Simulation summary

According to PET-OMat-S (machine-learned potential), a (11-20) slab of Ga3P2As (P3m1) (3.9 Å thick film) has an E_surf of 0.52 J/m^2.
According to MACE-MPA-0+D3(BJ) (machine-learned potential), a 2D sheet of As2Se3 (C2/m) (1 ML) has a heat of formation of -0.05 eV/atom.
According to PBE, a neutral vacant Al site (4-fold site) in RuCuAl4 (R-3m) (periodic cell with 24 atoms) has an electronic density of states near the Fermi level (within about 0.4 eV) of 0.445 states/eV per atom.
According to r²SCAN, a neutral vacant In site in InGaSe2 (P4/mmm) (periodic cell with 32 atoms) has an electronic density of states near the Fermi level (within about 0.4 eV) of 0.338 states/eV per atom.
At the PBE level, a (010) slab of ZrTiSi4 (Amm2) (3.6 Å thick film) shows an E_surf of 1.93 J/m^2.
At the PBEsol level, Sn2PbSi (P21/m) shows a heat of formation of 0.21 eV/atom.
According to PET-OMAD-S+D3(BJ) (machine-learned potential), MgZn2S2Se (P3m1) has a volume per atom of 20.7 Å3/atom.
At the PET-OMat-S (machine-learned potential) level, RuCoNiSi6 (Imm2) (remark: without LO-TO splitting) shows a highest-frequency Γ mode without LO–TO splitting of 363 cm^-1.
At the revPBE level, a (010) slab of Ge2STe (Cm) (10.1 Å thick film) shows an ionization energy of 4.73 eV.
At the PBE level, Al2AsSb (Cm) (remark: doubtful) shows a static ε_r of 13.0.
According to PET-MAD-S 1.6 (machine-learned potential), a (111) slab of cubic Ag2O (Pn-3m) (5.4 Å thick film) has an E_surf of 0.69 J/m^2.
According to revPBE, W on the Ti site in ZrTiPb2 (Pmma) (W doping level: 12.5%) has an electronic density of states near the Fermi level (within about 0.4 eV) of 0.669 states/eV per atom.
At the WC level, InGaO3 (R-3) (remark: doubtful: it includes the strain energy of another functional's geometry) shows a heat of formation of -1.72 eV/atom.
According to PBEsol+D3(BJ), a neutral Al vacancy in jadeite (NaAlSi2O6) (C2/c) (40-atom cell) has a total magnetization of the cell of 3 μ_B and a max. atomic spin moment m_s of 0.522 μ_B.
At the PBE level, LiAlS2 (I-42d) shows an incompressibility of 47 GPa.
According to HSE06@PBE, Hf on the Y site (site 1 of 2) in Y2GaAlO6 (R3) (1 in every 8 substituted) has a theoretical largest energy gap near the Fermi level of 5.032 eV, a theoretical HOMO-LUMO gap of 0.970 eV, a total magnetization of the cell of 1 μ_B and a max. atomic spin moment m_s of 0.280 μ_B.
According to PBE, CoPdNi (P3m1) (remark: without LO-TO splitting) has a highest-frequency Γ mode without LO–TO splitting of 262 cm^-1.
At the vdW-DF-C09 level, GeSb2Se2Te2 (R3m) (remark: doubtful: it includes the strain energy of another functional's geometry) shows a heat of formation of -0.18 eV/atom.
At the PBE0@PBE level, a (110) slab of Ta2O5 (Cmmm) (7.3 Å thick film) shows a theoretical E_g (direct) of 6.058 eV. Measurements on bulk Ta2O5 (Amm2) find a band gap of 4.0 eV (powder, diffuse reflectance).
According to PBEsol, Zn5Se2Te3 (R3m) has a single-crystal elastic constant C13 of 32.68 GPa, a single-crystal elastic constant C33 of 101.5 GPa, a single-crystal elastic constant C44 of 22.09 GPa, a Poisson's ratio from the Hill-averaged bulk and shear moduli of 0.301, a v_L (polycrystal) of 3.981 km s⁻¹ and a polycrystalline shear wave velocity of 2.123 km s⁻¹.
According to B3LYP, Sc2AlInO6 (R3) (remark: doubtful: it includes the strain energy of another functional's geometry) has an alloy formation enthalpy from the R3c parent compounds ScInO3 and ScAlO3 of 22.90 meV atom⁻¹.
At the HSE06 level, the (110) surface of InN (F-43m) (3.6 Å film) shows a theoretical energy band gap of 1.98 eV. As measured, bulk InN (zincblende, F-43m) has a band gap of 0.61 eV (direct).
According to r²SCAN, 2H-TaS2 (P63/mmc) has an electronic density of states near the Fermi level (within about 0.2 eV) of 0.730 states/eV per atom.
At the PBE level, hexagonal WC (P-6m2) shows a unit cell dimension a of 2.920 Å, a c of 2.846 Å, a D_calc of 15.47 g cm⁻³, an average nearest-neighbor distance ⟨d_NN⟩ of 2.206 Å and an average distance from W to its 6 nearest neighbors of 2.206 Å. Measurements on it find a = 2.9, c = 2.828 Å (WC type) and a density of 15630 kg/m³ (298 K).